Calculated properties

## Sr₂InCrO₅ in Ima2
PBE+U results
largest on-site spin moment: 2.890 Bohr magnetons

## ordered Ta₀.₂Nb₀.₈N in R3̄m, under 16 GPa
PBEsol results
lattice constant a: 3.054 Å
c lattice constant: 37.34 Å
crystal density: 10.28 g cm⁻³
nearest-neighbor distance averaged over all atoms: 2.152 Å
shortest Ta nearest-neighbour distance: 2.143 Å
maximum first-shell bond length around tantalum: 2.143 Å

## MoS₂, 2D slab
PBE results
average in-plane Young's modulus of the sheet: 123.5 N/m

## TiPtSiGe in Pmc2₁
PBE results
volume per atom: 16.3 Å³ per atom

## CoNi₄Si₁₀ in Immm, +2% (010) biaxial strain
r2SCAN+rVV10 results
remark: doubtful: the average over energy may be far from the value at the Fermi level itself, and can even change the other way
D(E) averaged from about 0.4 eV below to about 0.4 eV above EF: 0.193 states/eV per atom

## CuGaO₂ in Cmc2₁
rev-vdW-DF2 results
lattice constant a: 3.225 Å
cell length b: 5.587 Å
c lattice constant: 10.76 Å
crystal density: 5.661 g cm⁻³
nearest-neighbor distance averaged over all atoms: 1.908 Å
shortest O nearest-neighbour distance: 1.834 Å
measured: CuGaO2 (R-3m): density 6.034 g/cm³ (X-ray)

## BiSb in P4/mmm, initial space group P4/mmm
WC results
remark: doubtful: it includes the strain energy of another functional's geometry
formation energy: 0.05 eV per atom

## CsW2O6 in Fd-3m, +2% biaxial strain in the (001) plane
PBEsol results
crystal density: 7.016 g cm⁻³
nearest-neighbor distance averaged over all atoms: 2.078 Å
shortest O nearest-neighbour distance: 1.929 Å
maximum first-shell bond length around oxygen: 1.957 Å
strain perpendicular to the (001) plane: -1.450 %

## Cs₂Zn₃N₂Se in P6/mmm
PBE results
volume per atom: 30.6 Å³ per atom

## Na₃AuO in Pm3̄m
PBE results
shear modulus (VRH average): 20.27 GPa
VRH Young's modulus: 50.00 GPa
stiffness matrix element C11: 61.17 GPa
stiffness matrix element C12: 16.35 GPa
stiffness matrix element C44: 18.95 GPa

## Pb₂SnHf₃O₉ in P3̄m1
SevenNet-0 (machine-learned potential) results
remark: without LO-TO splitting
top zone-centre optical mode: 818 cm⁻¹

## Ruddlesden-Popper Ba₂ZrO₄
RPBE results
computed minimum direct band gap: 3.212 eV

## Ru₄Rh in I4/mmm
PET-OMat-S (machine-learned potential) results
formation energy: 0.08 eV per atom

## MgVPCl in P4/mmm
PBE results
net magnetization: 0.00 μB per atom

## 21R-SiC, uniaxial [11̄00] strain of +3%
GFN1-xTB (tight binding) results
directional harmonic mean hole mass ⟨1/mh*⟩⁻¹: 0.851 m_0
measured: unstrained SiC (6H, P63mc): hole mass 1 m_e (single overall value)

## Nb2VCN2 in P-3m1
LDA results
D(E) averaged from about 0.2 eV below to about 0.2 eV above EF: 0.631 states/eV per atom
largest on-site spin moment: 0.000 Bohr magnetons

## Na2LiTe3 in Cmcm
PET-MAD-S 1.6 (machine-learned potential) results
remark: without LO-TO splitting
top zone-centre optical mode: 209 cm⁻¹

## AgAl3 in Pm-3m
optB88-vdW results
remark: without LO-TO splitting
top zone-centre optical mode: 252 cm⁻¹

## ordered MgSn₀.₅Si₀.₅N₂ in Aem2
SCAN results
remark: doubtful
directional harmonic mean hole mass ⟨1/mh*⟩⁻¹: 0.993 m_0

## GaBP₂ in P6̄m2
rVV10 results
shear modulus (VRH average): 24.54 GPa
VRH Young's modulus: 63.33 GPa
stiffness matrix element C11: 228.2 GPa
stiffness matrix element C12: 111.8 GPa
stiffness matrix element C13: 3.04 GPa

## Rb₄ZrPtBr₁₂ in P3̄m1
PBEsol results
remark: doubtful
directional harmonic mean hole mass ⟨1/mh*⟩⁻¹: 1.442 m_0

## rock-salt SnTe in Fm-3m, -1.5% biaxial strain in the (001) plane
PBEsol results
E_strained − E_unstrained: 6.502 meV per atom
average in-plane normal stress (+ tensile, − compressive): -2.319 GPa

## 3C-AlN
PBEsol results
VRH Poisson's ratio: 0.253
Vickers hardness predicted by an empirical model: 18.05 GPa
polycrystalline longitudinal sound velocity: 10.55 km/s
polycrystalline transverse sound velocity: 6.069 km/s
θD from elastic constants: 916.8 K
measured: AlN (P63mc): longitudinal speed of sound 10.92 km/s (single crystal, average of measured single-crystal elastic constants), transverse speed of sound 6.27 km/s (typical polycrystalline ceramic, density 3.23 g/cm3); AlN (hexagonal, P63mc): Poisson's ratio 0.25 (ceramic); AlN (wurtzite, P63mc): Vickers hardness 12 GPa (ceramic, 298 K), Debye temperature 950 K (0 K, calorimetric)

## ordered Zn₀.₅Cd₀.₅SiO₃ in Cm, +1.5% (010) biaxial strain
PBEsol results
remark: doubtful
directional harmonic mean hole mass ⟨1/mh*⟩⁻¹: 0.822 m_0